Within PBE+D3(BJ), the (0001) surface of quartz (silicon dioxide) (P3$_{2}$21) (film thickness 7.4 Å) is found to have a theoretical E$_{g}$ (direct) of 4.094 eV. In the lab, bulk SiO2 (P42/mnm) shows an optical gap of 8.75 eV (single crystal, 290 K, optical absorption threshold).